PET-MAD-S 1.6+D3(BJ) (machine-learned potential) predicts that Zn6STe5 (No. 8) (remark: without LO-TO splitting) has a highest zone-center phonon of 290 cm⁻¹.
DFT-r2SCAN gives Si3As4 (I-43d) (remark: doubtful) a density of states within about 0.4 eV of the Fermi level of 0.213 states/eV per atom.
PBE0@PBE predicts that RbH8InN4 (P4/n) has a theoretical band gap of 4.6 eV.
DFT (LDA) predicts that ZrTe3 (No. 11) has a density of states within about 0.2 eV of the Fermi level of 0.329 states/eV per atom.
WC gives CaCu5-type YNi5 (+2% biaxial strain in the (0001) plane) a magnetic moment of 0.2 μB per atom.
DFT-PBE predicts that Al3N2As (No. 156) has a density of states within about 0.2 eV of the Fermi level of 0.178 states/eV per atom, a Drude plasma energy (mean over directions) of 4.113 eV, a Drude plasma energy (in the basal plane) of 4.408 eV, a resistivity times mean free path, ρλ (mean over directions) of 20.75 10⁻¹⁶ Ω m² and a resistivity times mean free path, ρλ (in the basal plane) of 18.54 10⁻¹⁶ Ω m².
DFT-PBEsol gives MgCd5S6 (No. 157) an electron effective mass of 0.15 electron masses.
DFT-PBEsol predicts that Ba2Ag2CSe (No. 187) (at 0.5 GPa) (remark: doubtful) has a density of states within about 0.2 eV of the Fermi level of 0.095 states/eV per atom.
r2SCAN+D3(BJ) predicts that ordered HfSSe0.5Te0.5 (No. 156) (on the lattice of Mo2S2SeTe) has a density of states within about 0.2 eV of the Fermi level of 0.576 states/eV per atom.
DFT-PBEsol predicts that Ba3WO6 (No. 148) (+0.8% biaxial strain in the (0001) plane) (remark: doubtful) has a hole mass (harmonic mean over directions) of 4.108 m_e.
PET-OMat-S (machine-learned potential) predicts that MnPt2Ni9 (P4/mmm) has a lowest optical phonon at the zone centre (negative if imaginary) of 81.50 cm⁻¹.
DFT-PBEsol predicts that Pb5CdTe6 (No. 12) (+2% uniaxial strain along [100]) has a volume of 33 Å³ per atom.
In the lab, PtO2 (P-3m1) shows a band gap of 1.8 eV (nanostructure, quoted from Jin et al.). DFT-r2SCAN predicts that CaCl2-type PtO2 (-1.2% biaxial strain in the (001) plane) has a theoretical band gap of 0.8 eV.
revPBE predicts that AgCuIn4 (No. 97) has a density of states within about 0.2 eV of the Fermi level of 0.383 states/eV per atom.
DFT-PBEsol gives ordered Ga0.5Al0.5Sb0.25As0.75 (No. 38) an electron effective mass of 0.06 electron masses.
PET-OMat-S (machine-learned potential) gives SiO2 (No. 9) (+1.2% shear strain between [100] and [010]) an energy relative to the unstrained cell of 0.245 meV/atom and a shear stress of 0.385 GPa.
rVV10 gives ordered Sn0.5Ge0.5O (No. 129) (+1.5% biaxial strain in the (001) plane) a strain normal to the (001) plane of -1.094 %.
DFT (LDA) gives ordered AgTa0.5Nb0.5O3 (No. 146) (+2.4% biaxial strain in the (11-20) plane) a theoretical band gap of 1.7 eV.
BLYP predicts that In4N2PSb (No. 8) has a density of states within about 0.2 eV of the Fermi level of 0.189 states/eV per atom.
DFT (LDA) predicts that ordered Ga0.75Al0.25P0.75Sb0.25 (No. 156) (remark: without LO-TO splitting) has a highest zone-center phonon of 453 cm⁻¹.
DFT-PBE gives Lu2Fe3Co4B3 (No. 191) a formation energy of -0.4 eV per atom.
PET-OMAD-S (machine-learned potential) gives ordered ZnS0.25Se0.5Te0.25 (No. 82) (+1.5% uniaxial strain along [100]) an energy relative to the unstrained cell of 0.747 meV/atom and a uniaxial stress, positive in tension of 0.720 GPa.
DFT-PBE predicts that TaP (No. 109) has a shear modulus (Hill average) of 119.0 GPa, a Young's modulus (Hill average) of 299.3 GPa, an elastic constant C11 of 354.0 GPa, an elastic constant C12 of 165.5 GPa, an elastic constant C13 of 133.4 GPa and an elastic constant C33 of 291.8 GPa.
As measured, KF (Fm-3m) at ambient pressure has a volume of 19.11 Å³/atom (diffraction). MS2 predicts that KF (Fm-3m) (at 12 GPa) has a volume of 15 Å³ per atom.
PET-OMat-S (machine-learned potential) gives ZnSnH6 (No. 74) a shear modulus (Hill average) of 18.29 GPa, a Young's modulus (Hill average) of 43.59 GPa, a Poisson's ratio (Hill average) of 0.192, a longitudinal speed of sound in a polycrystal of 4.250 km/s, a transverse speed of sound in a polycrystal of 2.625 km/s and an elastic Debye temperature of 350.5 K.
DFT-PBEsol predicts that BaHg2PAs (No. 99) has a formation energy of -0.3 eV per atom.
GFN1-xTB (tight binding) predicts that CoNi3Si8 (Pmmm) (at 5 GPa) has a volume of 14 Å³ per atom.
PET-MAD-S 1.6 (machine-learned potential) gives ZrTi3Si4 (Pm) (-2.4% biaxial strain in the (100) plane) a volume of 15 Å³ per atom.
In experiments on NbC (Fm-3m), the zone-centre TO phonon is 17 THz (zone-centre optical mode, TO and LO not distinguished). MACE-MPA-0 (machine-learned potential) predicts that B1 NbC (remark: without LO-TO splitting) has a highest zone-center phonon of 429 cm⁻¹.
DFT-PBE predicts that Hg3STe2 (No. 119) (remark: without LO-TO splitting) has a highest zone-center phonon of 195 cm⁻¹.
rVV10 predicts that NbMoS4 (No. 187) (on the lattice of NbMoSe4) has a density of states within about 0.2 eV of the Fermi level of 0.529 states/eV per atom.
DFT-PBEsol gives RuNiSi2 (No. 123) (at 3 GPa) a density of states within about 0.2 eV of the Fermi level of 0.329 states/eV per atom and a mean Fermi velocity of 4.863 10⁵ m/s.